First-principles data

Sc<sub>3</sub>CoPd<sub>2</sub>Ag<sub>3</sub>Zn<sub>3</sub> (#44) / r2SCAN / cell volume per atom 16.3 Å3/atom
mercuric selenide (HgSe) (#62), (100) in-plane biaxial strain of -2.25% / rVV10 / cell volume per atom 28.4 Å3/atom [experiment: unstrained HgSe (F-43m): volume = 28.15 Å³/atom (diffraction)]
YSc<sub>3</sub>Ag<sub>6</sub> (#38) / PET-MAD-S 1.6 (machine-learned potential) / cell volume per atom 20.1 Å3/atom
Si<sub>2</sub>CGe (#156), (0001) in-plane biaxial strain of +0.8% / PET-OMat-S (machine-learned potential) / cell volume per atom 15.5 Å3/atom
WNbS<sub>4</sub> (#187) / rVV10 / cell volume per atom 19.3 Å3/atom
CdGa<sub>4</sub>P<sub>4</sub>Se (#160), uniaxial [0001] strain of -0.5% / PBEsol / cell volume per atom 21.4 Å3/atom
Mg<sub>2</sub>ScPb (#123) / LDA / cell volume per atom 21.5 Å3/atom
CsLiHgSe<sub>2</sub> (#119) / PBEsol / cell volume per atom 27.5 Å3/atom
ordered Cu<sub>2</sub>HgSi<sub>0.5</sub>Ge<sub>0.5</sub>S<sub>4</sub> (#6) / r2SCAN / cell volume per atom 19.6 Å3/atom
Pb<sub>2</sub>ZnO<sub>3</sub> (#71) / LDA / cell volume per atom 14.7 Å3/atom
VIr<sub>7</sub> (#225) / BEEF-vdW / cell volume per atom 14.4 Å3/atom
HfNiSi<sub>2</sub> (#31) / r2SCAN / cell volume per atom 13.9 Å3/atom
BiSbSe<sub>3</sub> (#31) / HSE06+D3(BJ) / cell volume per atom 26.1 Å3/atom
VPtAl (#216) / optB88-vdW / cell volume per atom 17.0 Å3/atom
ScRh<sub>2</sub>NiB (#123) / rev-vdW-DF2 / cell volume per atom 13.1 Å3/atom
Zr<sub>4</sub>PtNi (#123) / r2SCAN / cell volume per atom 19.3 Å3/atom
TaW<sub>2</sub>Ti (#6) / PET-OMAD-S (machine-learned potential) / cell volume per atom 16.1 Å3/atom
Mo3S3Se2Te (P3m1), +0.8% uniaxial strain along [1-100] / r2SCAN+D3(BJ) / cell volume per atom 19.9 Å3/atom
LuSF (#129) / r2SCAN+SOC / cell volume per atom 15.3 Å3/atom [experiment: LuSF (R-3m): volume = 18.72 Å³/atom (diffraction)]
Mg<sub>2</sub>Cu<sub>3</sub>S<sub>4</sub>Te (#160), uniaxial [0001] strain of -3% / HSE06 / cell volume per atom 20.9 Å3/atom
Cu<sub>7</sub>Si (#225), uniaxial [110] strain of +1% / GFN1-xTB (tight binding) / cell volume per atom 14.0 Å3/atom
half-Heusler ScAuSn (F-43m), at 8 GPa / MACE-MPA-0 (machine-learned potential) / cell volume per atom 21.4 Å3/atom [experiment: ScAuSn (F-43m) at ambient pressure: volume = 22.04 Å³/atom (diffraction)]
ZrSn<sub>2</sub>S<sub>5</sub>Se (#156) / HSE06+D3(BJ) / cell volume per atom 22.0 Å3/atom
ordered Mg<sub>0.5</sub>Zn<sub>0.5</sub>Se<sub>0.5</sub>S<sub>0.5</sub> (#9) / PBEsol+D3 / cell volume per atom 22.0 Å3/atom
Zn2SCl2 (P-3m1) / HSE06+D3 / cell volume per atom 19.4 Å3/atom
Sc<sub>2</sub>HfLi (#123) / PBEsol / cell volume per atom 22.2 Å3/atom
V<sub>3</sub>In (#223) / HSE06 / cell volume per atom 14.9 Å3/atom
PtAg (#221) / PBEsol / cell volume per atom 15.8 Å3/atom
AgSn<sub>2</sub>Te<sub>3</sub> (#71), uniaxial [010] strain of +2% / PET-MAD-S 1.6 (machine-learned potential) / cell volume per atom 30.0 Å3/atom
HfZrCrMo<sub>3</sub> (#160) / AM05 / cell volume per atom 16.8 Å3/atom
RbLiCdTe<sub>2</sub> (#119) / PBEsol / cell volume per atom 31.2 Å3/atom
CsPbSb (P63mc) / AM05 / cell volume per atom 42.9 Å3/atom